* GdTe (Fm-3m): r2SCAN+rVV10 pressure dependence ∂νi/∂P of the highest-frequency vibration 4.4 cm-1/GPa, Gruneisen parameter of the highest phonon mode 1.90, lowest mode Grüneisen constant from 50 cm-1 upwards 1.9, bulk modulus B 65 GPa
* FeSi-type SnRh: DFT-r2SCAN pressure dependence ∂νi/∂P of the highest-frequency vibration 2.5 cm-1/GPa, Gruneisen parameter of the highest phonon mode 1.90, lowest mode Grüneisen constant from 50 cm-1 upwards 1.5, bulk modulus B 160 GPa
* In5CoCe (P4/mmm): DFT-r2SCAN pressure dependence ∂νi/∂P of the highest-frequency vibration 5.9 cm-1/GPa, Gruneisen parameter of the highest phonon mode 2.05, lowest mode Grüneisen constant from 50 cm-1 upwards 1.4, bulk modulus B 65 GPa [expt.: bulk modulus = 78.2 GPa (tetragonal HoCoGa5 type, powder, 295 K, high-pressure x-ray diffraction)]
* B33 TiNi (Cmcm): DFT-r2SCAN pressure dependence ∂νi/∂P of the highest-frequency vibration 3.2 cm-1/GPa, Gruneisen parameter of the highest phonon mode 2.08, lowest mode Grüneisen constant from 50 cm-1 upwards 0.8, bulk modulus B 165 GPa [expt.: TiNi (B2, Pm-3m): bulk modulus = 140 GPa]
* RuPSe (P2_1/c): DFT-r2SCAN pressure dependence ∂νi/∂P of the highest-frequency vibration 3.8 cm-1/GPa, Gruneisen parameter of the highest phonon mode 1.60, lowest mode Grüneisen constant from 50 cm-1 upwards 0.5, bulk modulus B 163 GPa
* GaInCu2O4 (P-3m1): DFT-r2SCAN pressure dependence ∂νi/∂P of the highest-frequency vibration 6.2 cm-1/GPa, Gruneisen parameter of the highest phonon mode 1.19, lowest mode Grüneisen constant from 50 cm-1 upwards -0.2, bulk modulus B 143 GPa
* NiLaSb (P6_3/mmc): DFT-r2SCAN pressure dependence ∂νi/∂P of the highest-frequency vibration 4.3 cm-1/GPa, Gruneisen parameter of the highest phonon mode 1.71, lowest mode Grüneisen constant from 50 cm-1 upwards 0.1, bulk modulus B 85 GPa
* Cu3Sr2O5 (Cmmm): DFT-r2SCAN pressure dependence ∂νi/∂P of the highest-frequency vibration 4.8 cm-1/GPa, Gruneisen parameter of the highest phonon mode 0.85, lowest mode Grüneisen constant from 50 cm-1 upwards 0.57, bulk modulus B 103 GPa
* WFeB (Pnma): DFT-r2SCAN pressure dependence ∂νi/∂P of the highest-frequency vibration 3.5 cm-1/GPa, Gruneisen parameter of the highest phonon mode 1.76, lowest mode Grüneisen constant from 50 cm-1 upwards 1.04, bulk modulus B 284 GPa
* Bi4As2S3 (P-3m1): r2SCAN+rVV10 pressure dependence ∂νi/∂P of the highest-frequency vibration 4.6 cm-1/GPa, Gruneisen parameter of the highest phonon mode 0.75, lowest mode Grüneisen constant from 50 cm-1 upwards 0.1, bulk modulus B 40 GPa
* ordered InSb0.5P0.5 (I-42d): r2SCAN+rVV10 pressure dependence ∂νi/∂P of the highest-frequency vibration 8.0 cm-1/GPa, Gruneisen parameter of the highest phonon mode 1.44, lowest mode Grüneisen constant from 50 cm-1 upwards -0.5, bulk modulus B 57 GPa
* Ta3B4 (Immm): DFT-r2SCAN pressure dependence ∂νi/∂P of the highest-frequency vibration 4.0 cm-1/GPa, Gruneisen parameter of the highest phonon mode 1.58, lowest mode Grüneisen constant from 50 cm-1 upwards 1.31, bulk modulus B 308 GPa
* Ti5Ge3 (P6_3/mcm): DFT-r2SCAN pressure dependence ∂νi/∂P of the highest-frequency vibration 4.4 cm-1/GPa, Gruneisen parameter of the highest phonon mode 1.61, lowest mode Grüneisen constant from 50 cm-1 upwards 0.6, bulk modulus B 139 GPa
* RuZn3 (I4/mmm): DFT-r2SCAN pressure dependence ∂νi/∂P of the highest-frequency vibration 3.3 cm-1/GPa, Gruneisen parameter of the highest phonon mode 2.10, lowest mode Grüneisen constant from 50 cm-1 upwards 1.5, bulk modulus B 151 GPa
* TlSc3B (Pm-3m): DFT-r2SCAN pressure dependence ∂νi/∂P of the highest-frequency vibration 6.3 cm-1/GPa, Gruneisen parameter of the highest phonon mode 1.12, lowest mode Grüneisen constant from 50 cm-1 upwards 0.3, bulk modulus B 82 GPa
* β-CaB4O7: DFT-r2SCAN pressure dependence ∂νi/∂P of the highest-frequency vibration 4.0 cm-1/GPa, Gruneisen parameter of the highest phonon mode 0.42, lowest mode Grüneisen constant from 50 cm-1 upwards 0.35, bulk modulus B 144 GPa
* ordered Hg0.5Cd0.5Se (P3m1): r2SCAN+rVV10 pressure dependence ∂νi/∂P of the highest-frequency vibration 5.9 cm-1/GPa, Gruneisen parameter of the highest phonon mode 1.70, lowest mode Grüneisen constant from 50 cm-1 upwards 1.1, bulk modulus B 53 GPa
* Ca2Sb2O7 (Fd-3m): DFT-r2SCAN pressure dependence ∂νi/∂P of the highest-frequency vibration 7.1 cm-1/GPa, Gruneisen parameter of the highest phonon mode 1.43, lowest mode Grüneisen constant from 50 cm-1 upwards 0.3, bulk modulus B 164 GPa [expt.: Ca2Sb2O7 (Imma): bulk modulus = 154.6 GPa (295 K, high-pressure X-ray diffraction to 9.23 GPa)]
* BaCa6O17P4 (R-3m): DFT-r2SCAN pressure dependence ∂νi/∂P of the highest-frequency vibration 6.1 cm-1/GPa, Gruneisen parameter of the highest phonon mode 0.56, lowest mode Grüneisen constant from 50 cm-1 upwards -2.6, bulk modulus B 99 GPa
* SnPt2Y (P6_3/mmc): DFT-r2SCAN pressure dependence ∂νi/∂P of the highest-frequency vibration 2.6 cm-1/GPa, Gruneisen parameter of the highest phonon mode 2.03, lowest mode Grüneisen constant from 50 cm-1 upwards 1.2, bulk modulus B 139 GPa
* ordered Mg0.5Hg0.5Se (Pmn2_1): r2SCAN+rVV10 pressure dependence ∂νi/∂P of the highest-frequency vibration 7.5 cm-1/GPa, Gruneisen parameter of the highest phonon mode 1.28, lowest mode Grüneisen constant from 50 cm-1 upwards -2.1, bulk modulus B 51 GPa
* CH4LiN3 (P21/c): r2SCAN+rVV10 pressure dependence ∂νi/∂P of the highest-frequency vibration 8.6 cm-1/GPa, Gruneisen parameter of the highest phonon mode 0.08, lowest mode Grüneisen constant from 50 cm-1 upwards -0.21, bulk modulus B 33 GPa
* InCuPt2 (P4/mmm): DFT-r2SCAN pressure dependence ∂νi/∂P of the highest-frequency vibration 2.6 cm-1/GPa, Gruneisen parameter of the highest phonon mode 2.54, lowest mode Grüneisen constant from 50 cm-1 upwards 2.54, bulk modulus B 190 GPa
* MgSc3O (Pm-3m): DFT-r2SCAN pressure dependence ∂νi/∂P of the highest-frequency vibration 10.5 cm-1/GPa, Gruneisen parameter of the highest phonon mode 2.30, lowest mode Grüneisen constant from 50 cm-1 upwards 0.53, bulk modulus B 90 GPa
* AgGa3As2Se2 (P-4m2): DFT-r2SCAN pressure dependence ∂νi/∂P of the highest-frequency vibration 4.4 cm-1/GPa, Gruneisen parameter of the highest phonon mode 1.01, lowest mode Grüneisen constant from 50 cm-1 upwards -0.6, bulk modulus B 64 GPa
* NiNbSi (Pnma): DFT-r2SCAN pressure dependence ∂νi/∂P of the highest-frequency vibration 3.3 cm-1/GPa, Gruneisen parameter of the highest phonon mode 1.71, lowest mode Grüneisen constant from 50 cm-1 upwards 1.4, bulk modulus B 221 GPa
* Nb3CaO6 (Immm): DFT-r2SCAN pressure dependence ∂νi/∂P of the highest-frequency vibration 4.6 cm-1/GPa, Gruneisen parameter of the highest phonon mode 1.26, lowest mode Grüneisen constant from 50 cm-1 upwards 0.4, bulk modulus B 182 GPa
* Pt2B (P6_3/mmc): DFT-r2SCAN pressure dependence ∂νi/∂P of the highest-frequency vibration 5.5 cm-1/GPa, Gruneisen parameter of the highest phonon mode 2.46, lowest mode Grüneisen constant from 50 cm-1 upwards 0.8, bulk modulus B 231 GPa
* Hf3Cu4Ge2 (P-62m): DFT-r2SCAN pressure dependence ∂νi/∂P of the highest-frequency vibration 2.8 cm-1/GPa, Gruneisen parameter of the highest phonon mode 1.75, lowest mode Grüneisen constant from 50 cm-1 upwards 1.55, bulk modulus B 154 GPa
* ordered CdTe0.5Se0.5 (I-42d): r2SCAN+rVV10 pressure dependence ∂νi/∂P of the highest-frequency vibration 7.4 cm-1/GPa, Gruneisen parameter of the highest phonon mode 1.92, lowest mode Grüneisen constant from 50 cm-1 upwards -1.3, bulk modulus B 48 GPa
* ErB2C2 (P4/mbm): DFT-r2SCAN pressure dependence ∂νi/∂P of the highest-frequency vibration 5.4 cm-1/GPa, Gruneisen parameter of the highest phonon mode 0.67, lowest mode Grüneisen constant from 50 cm-1 upwards -0.12, bulk modulus B 169 GPa
* sinhalite (AlMgBO4): DFT-r2SCAN pressure dependence ∂νi/∂P of the highest-frequency vibration 4.5 cm-1/GPa, Gruneisen parameter of the highest phonon mode 0.73, lowest mode Grüneisen constant from 50 cm-1 upwards 0.56, bulk modulus B 176 GPa